Compound; Space group; System; experimental value; Method; Remark; Result
BaLa2S4; I-42d; -; -; DSH; -; "theoretical widest band gap in the vicinity of the Fermi level 3.355 eV; theoretical E_LUMO − E_HOMO 3.355 eV"
Al5S8; F-43m, No. 216; P replacing S (P_S) (3-fold site), substituted fraction x = 1/32; -; DFT (LDA); doubtful: it includes the strain energy of another functional's geometry; energy of substitution 0.9 eV
RhAg2Br6; P-31m, No. 162; -; -; HSE06+D3(BJ); -; D(E) averaged from about 0.2 eV below to about 0.2 eV above EF 0.880 states/eV per atom
LuPO4; P4/nbm, No. 125; -; LuPO4 (I41/amd): Poisson's ratio 0.31 (Hill average of elastic constants measured by Brillouin scattering), longitudinal speed of sound 6.4 km/s (as a Hill average, from the elastic constants), transverse speed of sound 3.35 km/s (as a Hill average, from the elastic constants), Debye temperature 495.1 K (single crystal, from elastic constants); MACE-MPA-0 (machine-learned potential); -; "elastic stiffness c44 100.2 GPa; VRH Poisson's ratio 0.313; polycrystalline longitudinal elastic wave velocity vl 6.011 km s⁻¹; transverse acoustic velocity vT in polycrystalline form 3.134 km s⁻¹; Debye temperature (elastic) 475.2 K"
NbZr4CN4; R-3m, No. 166; neutral Nb-on-Zr antisite (Nb_Zr) (next to 6 N), 30-atom supercell, referenced to the pure elements; -; TM; doubtful: it includes the strain energy of another functional's geometry; energy of formation 1.4 eV
Ru3CoV4; Im-3m, No. 229; -; -; DFT-r2SCAN; doubtful: the cells may be in different spin or electronic states, so their differences needn't come from the stated change; alloy formation enthalpy from the Pm-3m parent compounds VRu and VCo -26.06 meV/atom
AgBO2; C2/c; (001) surface, 9.5 Å film; -; DFT (LDA); -; E_vac − E_CBM 4.8 eV
AlZn3Ag3(0001) slab; P63/m, No. 176; 6.7 Å slab; -; DFT-HSE06; -; theoretical Eg 0.0 eV
SnHfPb2O6; R3, No. 146; Al replacing Pb (Al_Pb) (site 1 of 2), substituted fraction x = 1/6; -; PBEsol+SOC; -; "net magnetic moment of the simulation cell (spin only) 0.996 μ_B; largest local magnetic moment (spin contribution) 0.283 μ_B; magnitude of the largest atomic orbital magnetic moment 0.001 μ_B"
NiRhBa2(11-20) slab; R3m, No. 160; 8.5 Å slab; -; HISS; -; theoretical Eg 0.0 eV
ordered Hf0.5Ti0.5CuGe2; P4mm, No. 99; Zr replacing Ti (Zr_Ti), substituted fraction x = 1/4; -; DFT-r2SCAN; -; energy of substitution -0.6 eV
BiSc5Se4(100) slab; Immm, No. 71; 7.8 Å slab; -; SevenNet-0 (machine-learned potential); -; surface energy per unit area 0.7 J m⁻²
Nb2Pt; -; (101) film, about 12 Å thick, with V for the outermost Nb; -; HSE12s; -; vacuum work function 4.1 eV
Pb7S4Se3; C2/m, No. 12; As replacing Se (As_Se) (site 2 of 2), substituted fraction x = 1/9; -; DFT-PBEsol; -; theoretical E_LUMO − E_HOMO 0.000 eV
BiTi3; Pm-3n, No. 223; neutral missing Ti atom (V_Ti), 32-atom cell, Ti-rich growth conditions; -; DFT-PBEsol; -; energy of formation 1.2 eV
thortveitite-type In2Ge2O7; -; Mo replacing In (Mo_In), substituted fraction x = 1/6; -; DFT-HSE06; -; "length of lattice vector a 6.664 Å; lattice parameter b 8.842 Å; c-axis length 4.929 Å; average distance from the dopant site to its 6 nearest neighbors 2.117 Å; volume change per atom -0.597 %"